{"compound": "SiC (carborundum)", "space_group": "P-6m2", "system": "biaxially strained by +2.4% in the (0001) plane", "method": "rev-vdW-DF2", "volume [Å³/atom]": 14, "experiment": "unstrained SiC (24-layer polytype, R3m): volume 10.37 Å³/atom (diffraction)"}
{"compound": "WMo", "space_group": "Cmme", "system": "biaxially strained by +1% in the (100) plane", "method": "CHGNet 0.3.0 (machine-learned potential)", "volume [Å³/atom]": 16}
{"compound": "Fe3PtNi4", "space_group": "R-3m", "system": "+2.25% biaxial strain in the (0001) plane", "method": "EAM (force field)", "volume [Å³/atom]": 12}
{"compound": "FePt4Co3", "space_group": "P-4m2", "system": "-0.75% biaxial strain in the (001) plane", "method": "MACE-MPA-0 (machine-learned potential)", "volume [Å³/atom]": 14}
{"compound": "MoSeTe", "space_group": "P-6m2", "system": "biaxially strained by -0.75% in the (0001) plane", "method": "PBE+D3(BJ)", "volume [Å³/atom]": 22}
{"compound": "westerveldite (iron monoarsenide)", "method": "MACE-MPA-0 (machine-learned potential)", "volume [Å³/atom]": 13, "experiment": "volume 13.81 Å³/atom (diffraction)"}
{"compound": "Nb5C2N3", "space_group": "Immm", "system": "biaxially strained by +2.4% in the (001) plane", "method": "PET-OMAD-S (machine-learned potential)", "volume [Å³/atom]": 11}
{"compound": "RuCoNiSi6", "space_group": "P3m1", "method": "PBEsol", "volume [Å³/atom]": 13}